DFT results

ordered GeS0.5Te0.5 (Cm), biaxially strained by +1.5% in the (100) plane
functional: LDA
volume per atom: 22.6 Å^3/atom

Ca2N2S (C2/c), uniaxial strain ∥ [010]: +0.8%
functional: TASK
electronic DOS in a window of about ±0.2 eV centered on the Fermi energy: 0.472 states/eV per atom

MgHg4Te5 (R3m)
functional: GGA-PBEsol
Voigt–Reuss–Hill shear modulus: 13.28 GPa
Hill-averaged Young's modulus: 35.93 GPa
c11: 63.48 GPa
c12: 32.52 GPa
c13: 27.15 GPa
c33: 64.57 GPa

intermetallic LiRuIn2 (Fm-3m)
functional: WC
volume per atom: 16.7 Å^3/atom
experiment: volume = 16.69 Å³/atom (diffraction)

Sc6RhP2 (P-62m)
functional: GGA-PBEsol
incompressibility: 96 GPa

Sr2MgH6 (strontium magnesium hydride) (P-3m1)
functional: WC
ΔE_f: -0.49 eV per atom

LaZrNi2Ge2 (P-3m1)
functional: MACE-MPA-0 (machine-learned potential)
frequency of the lowest Γ-point optical mode (negative values denote imaginary frequencies): 79.37 cm^-1

SrTiSb (strontium titanium antimonide) (I4/mmm)
functional: HSE
Voigt–Reuss–Hill shear modulus: 28.58 GPa
Hill-averaged Young's modulus: 70.02 GPa
c11: 92.04 GPa
c12: 40.42 GPa
c13: 30.98 GPa
c33: 38.79 GPa